We ran PBE on rhombohedral Br₃Cl₃K₂Ru (No. 160) and found that its ΔHf is -1.13 eV per atom.
We ran AM05 on monoclinic Ga₂NP (No. 8) ([001] axis strained uniaxially by +1.5%) and found that its calculated band gap Eg is 0.00 eV.
We ran PBE on cubic BiK₂NbO₆ (No. 225) (using the K₂TaNbO₆ cell parameters) and found that its frequency of the lowest Γ-point optical mode (negative values denote imaginary frequencies) is 36.13 cm⁻¹ and its refractive index difference ne − no is 0.000.
We ran PW91 on tetragonal CsMn₂P₂ (No. 139) (biaxially strained by -0.8% in the (001) plane) and found that its net magnetization is 0.70 μB per atom.
We ran PET-OMAD-S (machine-learned potential) on anatase TiO2 (I41/amd) and found that its volume per atom is 11.3 A^3/atom. Measurements on it find a volume of 11.36 Å³/atom (diffraction).
When tetragonal ordered Hf₀.₇₅Ti₀.₂₅O₂ (No. 121) is calculated with PBEsol, the static k value is 47.6.
We ran r2SCAN on In2GeSiO7 (Cm) and found that its calculated minimum direct band gap is 3.195 eV.
When a two-dimensional crystal of MoSe₆Te₂W₃ is calculated with PBE0@PBE, the calculated minimum direct band gap is 2.519 eV.
When cubic antimony (No. 229) is calculated with PET-MAD-S 1.6 (machine-learned potential), the bulk modulus B is 57 GPa. As measured, Sb (R-3m) has a bulk modulus of 38.3 GPa (298 K).
We ran Stillinger-Weber (force field) on a two-dimensional crystal of MoSeTe (biaxial strain ε∥ = +3.6%) and found that its strain energy per atom is 30.25 meV/atom and its average in-plane stress σ2D (+ tensile, − compressive) is 3.643 N/m.
We ran PBEsol on a two-dimensional crystal of GeO₃Ti and found that its harmonic mean of the directional hole effective masses is 1.179 m0 and its in-plane ⟨Y2D⟩ is 116.4 N/m.
When monoclinic CdO₈W₂Zn (No. 3) (+4.5% [001]/[010] shear strain) is calculated with HSE06@PBE, the calculated band gap Eg is 4.70 eV.
We ran LDA on tetragonal ordered Cd₀.₈Hg₀.₂Se (No. 119) (biaxially strained by +1% in the (100) plane) (remark: doubtful: the gap is so narrow that the bands may be crossed or inverted) and found that its calculated band gap Eg is 0.13 eV.
We ran PBE on tetragonal ordered CoGa₀.₅Al₀.₅ (No. 123) (biaxially strained by +0.8% in the (100) plane) and found that its c-axis lattice parameter is 5.763 Å, its crystal density is 7.512 g/cm³, its mean NN distance is 2.487 Å, its min. Co–1NN distance is 2.486 Å, its maximum first-shell Co–neighbour separation r_max is 2.491 Å and its (100) out-of-plane strain is -0.838 %.
We ran SevenNet-0 (machine-learned potential) on tetragonal BaCs₂O₁₂V₄ (No. 123) and found that its volume per atom is 20.8 A^3/atom.
We ran rev-vdW-DF2 on orthorhombic GeMgO₂ (No. 36) ([010] axis strained uniaxially by -0.75%) and found that its cell parameter a is 4.299 Å, its lattice constant b is 4.477 Å, its c-axis lattice parameter is 9.975 Å, its crystal density is 4.461 g/cm³, its mean NN distance is 1.944 Å and its min. Ge–1NN distance is 1.906 Å.
We ran MACE-MPA-0 (machine-learned potential) on Ti7PdSi8 (Pm) and found that its ΔHf is -0.68 eV per atom.
When trigonal S₂Se₂VW (No. 156) is calculated with LDA, the near-Fermi-level density of states (DOS, window half-width ≈ 0.2 eV) is 0.496 states/eV per atom, the DOS spin polarization near EF is -13.90 % and the max. atomic spin moment ms is 0.342 μ_B.
When hexagonal potassium selenide (No. 194) (under 0.5 GPa pressure) is calculated with HSE06@PBE, the calculated minimum direct band gap is 2.543 eV.
When tetragonal O₃PbSn₂ (No. 129) ([001] axis strained uniaxially by +1.5%) is calculated with LDA, the calculated minimum direct band gap is 1.338 eV.
We ran SevenNet-0 (machine-learned potential) on orthorhombic C₃GeSi₄ (No. 38) ([010] axis strained uniaxially by +1.6%) and found that its volume per atom is 12.8 A^3/atom.
We ran PW91 on orthorhombic Hg₂Mg₂SSeTe₂ (No. 25) and found that its CBM effective mass is 0.08 m0.
When tetragonal ordered Sn₀.₁₂₅Si₀.₃₇₅Ge₀.₅ (No. 115) ([001] axis strained uniaxially by +1.6%) is calculated with HSE06@PBE, the calculated band gap Eg is 0.78 eV.
When Heusler Cu₂NiSn is calculated with PBEsol, the ΔHf is 0.00 eV per atom. In the lab, Cu2NiSn (alloy, Fm-3m) shows a formation enthalpy of -56.39 kJ/mol, or -0.1461 eV/atom (298 K, tin solution drop calorimetry).